Simulation summary

| formula | space group | method | remark | result | measured |
|---|---|---|---|---|---|
| barium lutetium oxide BaLu2O4 | Cmcm | DFT (r2SCAN) | - | ω_max 607 1/cm; highest zone-center longitudinal optical phonon frequency 607 1/cm; mean vibrational frequency 269 1/cm; Debye temperature from the mean phonon frequency 517 K; widest phononic band gap 14 1/cm; ZPVE 50.1 meV atom⁻¹ | - |
| nickel cobalt manganese fluoride NiCoMnF6 | P42nm | r2SCAN+U | - | ω_max 522 1/cm; highest zone-center longitudinal optical phonon frequency 521 1/cm; mean vibrational frequency 267 1/cm; Debye temperature from the mean phonon frequency 512 K; widest phononic band gap 0 1/cm; ZPVE 49.7 meV atom⁻¹ | - |
| tantalum disulphide | R-3m | r2SCAN+rVV10 | - | ω_max 386 1/cm; mean vibrational frequency 234 1/cm; Debye temperature from the mean phonon frequency 450 K; widest phononic band gap 101 1/cm; ZPVE 43.6 meV atom⁻¹; specific heat at constant volume at 298 K 0.270 kJ/(kg K) | TaS2 (2H, P63/mmc): Debye temperature = 236 K (calorimetric, specific heat) |
| AgMn2GeTe4 | I-42m | r2SCAN+rVV10 | may be too low, without LO-TO splitting | ω_max 202 1/cm | - |
| calcium cobalt titanium oxide Ca2CoTiO6 | P21/c | r2SCAN+U | - | ω_max 784 1/cm; mean vibrational frequency 353 1/cm; Debye temperature from the mean phonon frequency 677 K; widest phononic band gap 108 1/cm; ZPVE 65.6 meV atom⁻¹; specific heat at constant volume at 298 K 0.684 kJ/(kg K) | - |
| yttrium zirconium oxide Y4Zr3O12 | P1 | DFT (r2SCAN) | - | ω_max 721 1/cm; highest zone-center longitudinal optical phonon frequency 717 1/cm; mean vibrational frequency 342 1/cm; Debye temperature from the mean phonon frequency 656 K; widest phononic band gap 18 1/cm; ZPVE 63.6 meV atom⁻¹ | - |
| AsTeO5 | C2/c | DFT (r2SCAN) | has imaginary modes; may be too low, without LO-TO splitting | ω_max 827 1/cm | - |
| EuCl3·6H2O | P2/c | r2SCAN+rVV10 | - | ω_max 3629 1/cm; highest zone-center longitudinal optical phonon frequency 3629 1/cm; mean vibrational frequency 1022 1/cm; Debye temperature from the mean phonon frequency 1960 K; widest phononic band gap 1746 1/cm; ZPVE 190.0 meV atom⁻¹ | - |
| Ca2LaTaN4 | Pmn21 | DFT (r2SCAN) | - | ω_max 814 1/cm; highest zone-center longitudinal optical phonon frequency 799 1/cm; mean vibrational frequency 329 1/cm; Debye temperature from the mean phonon frequency 630 K; widest phononic band gap 63 1/cm; ZPVE 61.1 meV atom⁻¹ | - |
| Zr3CN2 | Immm | DFT (r2SCAN) | - | ω_max 609 1/cm; mean vibrational frequency 345 1/cm; Debye temperature from the mean phonon frequency 663 K; widest phononic band gap 154 1/cm; ZPVE 64.2 meV atom⁻¹; specific heat at constant volume at 298 K 0.372 kJ/(kg K) | - |
| barium calcium oxide Ba2CaO3 | P-3m1 | DFT (r2SCAN) | - | ω_max 464 1/cm; highest zone-center longitudinal optical phonon frequency 464 1/cm; mean vibrational frequency 192 1/cm; Debye temperature from the mean phonon frequency 368 K; widest phononic band gap 0 1/cm; ZPVE 35.6 meV atom⁻¹ | - |
| CaMnTeO6 | P312 | r2SCAN+U | - | ω_max 725 1/cm; mean vibrational frequency 407 1/cm; Debye temperature from the mean phonon frequency 781 K; widest phononic band gap 76 1/cm; ZPVE 75.7 meV atom⁻¹; specific heat at constant volume at 298 K 0.504 kJ/(kg K) | - |
| chromium heminitride | P-31m | DFT (r2SCAN) | - | ω_max 625 1/cm; mean vibrational frequency 341 1/cm; Debye temperature from the mean phonon frequency 654 K; widest phononic band gap 83 1/cm; ZPVE 63.4 meV atom⁻¹; specific heat at constant volume at 298 K 0.498 kJ/(kg K) | - |
| La2MnO2Se2 | Cmc21 | DFT (r2SCAN) | - | ω_max 547 1/cm; highest zone-center longitudinal optical phonon frequency 545 1/cm; mean vibrational frequency 201 1/cm; Debye temperature from the mean phonon frequency 386 K; widest phononic band gap 38 1/cm; ZPVE 37.4 meV atom⁻¹ | - |
| strontium molybdenum fluoride SrMoF5 | C2/c | r2SCAN+U | - | ω_max 612 1/cm; highest zone-center longitudinal optical phonon frequency 612 1/cm; mean vibrational frequency 243 1/cm; Debye temperature from the mean phonon frequency 467 K; widest phononic band gap 74 1/cm; ZPVE 45.3 meV atom⁻¹ | - |
| cadmium indium iodide CdIn4I6 | P4/mnc | r2SCAN+rVV10 | - | ω_max 153 1/cm; highest zone-center longitudinal optical phonon frequency 152 1/cm; mean vibrational frequency 60 1/cm; Debye temperature from the mean phonon frequency 116 K; widest phononic band gap 32 1/cm; ZPVE 11.2 meV atom⁻¹ | - |
| antifluorite dimagnesium stannide | Fm-3m | DFT (r2SCAN) | may be too low, without LO-TO splitting | ω_max 297 1/cm | - |
| NiAs-type nickel bismuthide | P63/mmc | DFT (r2SCAN) | - | ω_max 212 1/cm; mean vibrational frequency 117 1/cm; Debye temperature from the mean phonon frequency 225 K; widest phononic band gap 0 1/cm; ZPVE 21.8 meV atom⁻¹; specific heat at constant volume at 298 K 0.181 kJ/(kg K) | - |
| aluminum titanium bromide Al2TiBr8 | Pnnm | r2SCAN+U+rVV10 | - | ω_max 460 1/cm; mean vibrational frequency 156 1/cm; Debye temperature from the mean phonon frequency 299 K; widest phononic band gap 106 1/cm; ZPVE 29.0 meV atom⁻¹; specific heat at constant volume at 298 K 0.345 kJ/(kg K) | - |
| copper nickel oxide CuNi3O4 | Cmmm | r2SCAN+U | - | ω_max 559 1/cm; highest zone-center longitudinal optical phonon frequency 558 1/cm; mean vibrational frequency 314 1/cm; Debye temperature from the mean phonon frequency 602 K; widest phononic band gap 0 1/cm; ZPVE 58.3 meV atom⁻¹ | - |
| chromium molybdenum selenide CrMoSe4 | P-6m2 | r2SCAN+rVV10 | may be too low, without LO-TO splitting | ω_max 351 1/cm | - |
| In2TeS2 | I41md | r2SCAN+rVV10 | - | ω_max 349 1/cm; mean vibrational frequency 166 1/cm; Debye temperature from the mean phonon frequency 319 K; widest phononic band gap 48 1/cm; ZPVE 31.0 meV atom⁻¹; specific heat at constant volume at 298 K 0.275 kJ/(kg K) | - |
| lithium samarium antimonide Li3SmSb2 | P-3m1 | DFT (r2SCAN) | may be too low, without LO-TO splitting | ω_max 402 1/cm | - |
| BeGeAsP | Cc | DFT (r2SCAN) | - | ω_max 600 1/cm; highest zone-center longitudinal optical phonon frequency 600 1/cm; mean vibrational frequency 301 1/cm; Debye temperature from the mean phonon frequency 577 K; widest phononic band gap 114 1/cm; ZPVE 55.9 meV atom⁻¹ | - |